- (110)-oriented zincblende GaP surface in F-43m, 11.5 Å thin film: GGA-PBEsol electron affinity 4.28 eV [expt.: electron affinity = 3.45 eV (single crystal, (110) face, cleaved surface, approximate preliminary value, photoemission)]
- MgCdZnO3 in P1, N substituting for O (next to 1 Cd and 3 Mg), 1 in 12: GGA-PBEsol net spin moment of the cell 0.999 μB
- (100)-oriented Ti2Mo3 surface in C2/m, 19.0 Å thin film: EAM (force field) surface energy 1.69 J/m2
- NiS in P42/mmc, neutral H interstitial, 32-atom cell, S-rich: PET-MAD-S 1.6 (machine-learned potential) formation energy 0.19 eV
- (111)-oriented TaRu3 surface in Pm-3m, 8.9 Å thin film: r²SCAN (remark: doubtful: it includes the strain energy of another functional's geometry) surface energy 2.46 J/m2
- HfZr2TaS8 in P2, atomically thin sheet, 1-layer: PBE+D3(BJ) mean distance to the nearest neighbour 2.501 Å, height between the outermost atoms 3.014 Å, lattice constant a 6.155 Å, lattice constant b 7.102 Å
- ordered Bi3SbSe0.5S5.5, atomically thin sheet: HSE06@PBE (remark: doubtful: the k-points may have missed a band edge, or a crossing of bands) calculated band gap 1.44 eV
- FeTeO4F in C2/c: r²SCAN (remark: not the ground state) calculated band gap 1.29 eV
- Ru in Fm-3m, (111) surface, 8.7 Å film: SevenNet-0 (machine-learned potential) surface energy 2.88 J/m2
- (100)-oriented HfSnO4 surface in Cmmm, 10.2 Å thin film: r²SCAN calculated band gap 1.70 eV
- Sn3ZnO4 in Amm2, atomically thin sheet, 1-layer: PBE+D3(BJ) (remark: doubtful) ionization potential 5.25 eV
- (100)-oriented monoclinic CoGe surface, 5.6 Å thin film: LDA work function 4.75 eV
- (110)-oriented SiO2 surface in C2221, 13.0 Å thin film: PBE0@PBE calculated smallest direct gap 4.529 eV [expt.: bulk SiO2 (P42/mnm): optical gap = 8.75 eV (single crystal, 290 K, optical absorption threshold)]
- ordered SnS1.75Te0.25 in P3m1, Al at the Sn position (AlSn) (site 4 of 4), 25% Al doping: r²SCAN+D3(BJ) lattice constant a 3.664 Å, lattice constant c 23.28 Å, mean distance from the doped site to its 6 nearest neighbours 2.430 Å, change in volume per atom -6.282 %
- (100)-oriented CeAsS surface in P4/nmm, 5.9 Å thin film: CHGNet 0.3.0 (machine-learned potential) surface energy 0.68 J/m2
- (001)-oriented TiSe surface in Pnma, 6.2 Å thin film: GGA-PBE density of states within about 0.2 eV of the Fermi level 0.914 states/eV per atom
- A-type La2O3, neutral native La interstitial (La_i), cell size N_atoms = 30: LDA calculated widest gap near the Fermi level 3.050 eV, calculated gap between filled and empty levels 0.000 eV [expt.: undoped La2O3 (hexagonal, P-3m1): band gap = 5.8 eV]
- (100)-oriented rutile VO2 surface, 11.3 Å thin film: LDA density of states within about 0.2 eV of the Fermi level 0.595 states/eV per atom, spin polarisation near the Fermi level 29.32 %, largest spin moment on one atom 1.083 μB
- β-Ga2O3 in C2/m, (001) surface, 11.3 Å film: revPBE electron affinity 5.53 eV [expt.: Ga2O3 (C2/m): electron affinity = 4 eV]
- Na3CaYSe4 in P-43m: r²SCAN lattice constant a 6.516 Å
- (010)-oriented In2GaSb2As surface in Cm, 4.5 Å thin film: GGA-PBE surface energy 0.32 J/m2
- ferroelectric LiTaO3 in R3c, W at the Ta position (WTa), sublattice concentration 1/8: GGA-PBEsol (remark: doubtful) net spin moment of the cell 0.331 μB, largest spin moment on one atom 0.186 μB
- Be4ReGa in F-43m: GGA-PBEsol density of states within about 0.4 eV of the Fermi level 0.465 states/eV per atom
- red HgI2: LDA hole mass (harmonic mean over directions) 0.485 m_e [expt.: HgI2 (phase not stated): hole mass = 1.025 m_e (in the basal plane, polaron mass, at 5 K or lower, cyclotron resonance)]